Simulation summary

| Compound | Symmetry | System | Functional | Result | experiment |
|---|---|---|---|---|---|
| erbium cobalt silicide ErCo₂Si₂ | No. 139 | - | PBEsol | cell volume per atom 14.1 A^3/atom | volume 14.56 Å³/atom (295 K, diffraction) |
| titanium indium nitride Ti₃InN | No. 221 | rhodium on the titanium site, on 1 of 24 sublattice sites | PBEsol+DMFT | maximum long-time d-shell magnetic moment in the paramagnetic phase 0.376 μ_B; maximum equal-time d-shell moment 1.649 μ_B | - |